RbLi2BrCl2 (Immm) ([010] axis strained by +1.6%, remaining dimensions unchanged) was studied in N12-SX, where its theoretical band gap equals 6.05 eV. Within HSE12s, TiSiO4 (Cmmm) (in the unit cell of GeSiO4) is found to have a theoretical band gap of 3.10 eV. ScGe3BiTe6 (R3m) (under 6 GPa pressure) was studied in LDA, where its theoretical band gap equals 0.00 eV. γ-nitrogen (N) was studied in r2SCAN+D3(BJ), where its theoretical band gap equals 7.14 eV. Experimentally, N2 (Pa-3) has an optical gap of 8.5 eV (film, 6 K, VUV absorption). Ag4CuAuNb2Te8 (I-4m2) (under 1.5 GPa pressure) was studied in PBEsol, where its theoretical band gap equals 0.91 eV. C4H8N10S8 (P-1) was studied in RS-DDH, where its theoretical band gap equals 2.24 eV. Zn2P2O7 (P2_1/c) was studied in r2SCAN0, where its theoretical band gap equals 7.19 eV. Within r2SCAN, Pb5SnZnSe7 (R3m) is found to have a theoretical band gap of 0.45 eV. Within evGW@r2SCAN, ordered Rb0.5K0.5P3 (I422) is found to have a theoretical band gap of 3.10 eV. Within GW (G0W0@r2SCAN), ZnSc2SnO6 (R3) is found to have a theoretical band gap of 5.01 eV. YbFCl (P4/nmm) (under 12 GPa pressure) was studied in r2SCAN (remark: doubtful: two programs disagree under PBEsol; 4f levels left out), where its theoretical band gap equals 6.11 eV. Within PBEsol, LaNiAl (C2/m) (+3.38% [010]/[100] shear strain) is found to have a theoretical band gap of 0.00 eV. Experimentally, unstrained LaNiAl (phase not stated) has a band gap of 0 eV (a metal, no gap). Sb6WO12 (R-3) was studied in HSE06, where its theoretical band gap equals 3.69 eV. Within HSE12, Ba2HgSe2F2 (P-4m2) is found to have a theoretical band gap of 2.45 eV. Within HSE06, ScGaB2O6 (R-3) is found to have a theoretical band gap of 6.51 eV. Within HSE06, anticotunnite Li2O (+3% isotropic strain within the (100) plane) is found to have a theoretical band gap of 6.87 eV. Measurements on unstrained Li2O (Fm-3m) find a band gap of 8.0 eV. Within SCAN0, SiTe (Cmc2_1) (uniaxially strained by -0.75% along [001]) is found to have a theoretical band gap of 1.82 eV. In experiments on unstrained SiTe (amorphous), the optical gap is 1.24 eV (mobility edge to mobility edge transition, pump-probe reflectivity). Within HSE06, La2ScTe (R-3m) is found to have a theoretical band gap of 0.00 eV. Ag5Au2 (I4/mmm) (-2% isotropic strain within the (100) plane) was studied in LDA, where its theoretical band gap equals 0.00 eV. Within PBEsol, BaSrCrSnO6 (F-43m) (-1.5% isotropic strain within the (001) plane) is found to have a theoretical band gap of 0.00 eV. Hf2Ni4ZnGa (P-3m1) (uniaxially strained by -1.6% along [1-100]) was studied in PBEsol, where its theoretical band gap equals 0.00 eV. HfTaTeSSe2 (Pm) (under biaxial strain of +2.4% in the (001) plane, other dimensions fixed) was studied in r2SCAN+rVV10+SOC, where its theoretical band gap equals 0.00 eV. ordered Hf0.5Zr0.5S1.25Te0.75 (Pm) (uniaxially strained by -1.2% along [001]) was studied in HSE06+D3(BJ), where its theoretical band gap equals 0.00 eV. Pt2Te3 (R-3m) was studied in TM, where its theoretical band gap equals 0.00 eV. Within LDA, ZrMn2Zn3 (P4/mmm) (remark: not the ground state) is found to have a theoretical band gap of 0.00 eV. Within TPSSh, CuCNTe (P63mc) is found to have a theoretical band gap of 2.17 eV. Within HSE12, K2S3 (Cmc2_1) (uniaxially strained by +2.4% along [100]) is found to have a theoretical band gap of 2.75 eV. Within r2SCAN+D3(BJ)-ATM+SOC, C6H6In2F2S4 (P-1) (at 1 GPa) is found to have a theoretical band gap of 3.28 eV. Sc2SeTe2 (R-3m) was studied in HSE06, where its theoretical band gap equals 0.84 eV. V5Se4 (I4/m) was studied in GAM, where its theoretical band gap equals 0.00 eV. Within GFN1-xTB (tight binding), NbMoS4 (R3m) (+3% [11-20]/[1-100] shear strain) is found to have a theoretical band gap of 0.00 eV. Within PBEsol, Cs2PbF2Br4 (I4/mmm) is found to have a theoretical band gap of 0.98 eV.